PBEsol on HSE06 bands+SOC run on Sc2InGaN4 (scandium indium gallium nitride) (C2/m, no. 12) finished: mean mobility of electrons over crystal directions at 300 K = 112.2 cm²/(V s), isotropically averaged hole mobility (T = 300 K) = 74.62 cm²/(V s)
DFT (r2SCAN) run on intermetallic Ni2In3 (P-3m1, no. 164), (11-20)-plane biaxial strain: +1% finished: a-axis lattice constant = 4.398 Å, c-axis length = 5.363 Å, ρ = 8.619 g/cm3, mean nearest-neighbor separation = 2.640 Å, minimum distance from In to its nearest neighbors = 2.633 Å, d_max from In to its first coordination shell = 3.184 Å [experiment: unstrained Ni2In3 (P-3m1): a = 4.39 Å (experimental value quoted from a crystallographic compilation)]
DFT-PBEsol run on intermetallic Ba3Sr (P-6m2, no. 187) (remark: without LO-TO splitting) finished: highest-frequency Γ mode without LO–TO splitting = 83 cm⁻¹
r²SCAN+D3(BJ)-ATM run on Cu2GaAlS4 (copper gallium aluminum sulfide) (I-42m, no. 121) finished: low-frequency dielectric constant = 8.8
DFT-PBEsol run on In3TiAl2Sb6 (indium titanium aluminum antimonide) (Pmm2, no. 25) finished: electronic DOS in a window of about ±0.4 eV centered on the Fermi energy = 0.329 states/eV per atom, spin polarisation near the Fermi level = 66.41 %, largest local spin magnetic moment μ_spin = 0.797 μ_B
PET-MAD-S 1.6+D3(BJ) (machine-learned potential) run on F4H4MgSrZn2 (Cmmm, no. 65) (remark: doubtful: the cell and its end members may not have kept one structure) finished: energy relative to the composition-weighted average of SrMgZn2F8 and SrMgZn2H8 in their Cmmm forms = -9.820 meV atom⁻¹
DFT (r2SCAN) run on zinc-blende boron phosphide (F-43m, no. 216), strained +3% in shear between [001] and [110] finished: mean nearest-neighbor separation = 1.944 Å, minimum distance from P to its nearest neighbors = 1.944 Å, d_max from P to its first coordination shell = 1.982 Å
DFT (r2SCAN) run on HgS4Se4Zn7 (P3m1, no. 156) finished: harmonic mean of the directional hole effective masses = 0.402 m₀
LAK run on Ti2Se (titanium selenide) (P6_3/mmc, no. 194), (0001)-plane biaxial strain: -3.6% finished: electronic DOS in a window of about ±0.2 eV centered on the Fermi energy = 0.514 states/eV per atom, E_strained − E_unstrained = 28.08 meV atom⁻¹, mean in-plane stress (negative in compression) = -7.907 GPa
DFT-PBEsol run on SbSc4Te4 (C2/m, no. 12) finished: cell volume per atom = 26.6 A^3/atom
DFT (LDA) run on intermetallic ScPdIn2 (P4/mmm, no. 123) finished: mean Fermi speed = 3.952 10⁵ m/s
hybrid DFT (HSE06) run on MoVRuC (molybdenum vanadium ruthenium carbide) (P-3m1, no. 164) finished: electronic DOS in a window of about ±0.2 eV centered on the Fermi energy = 0.487 states/eV per atom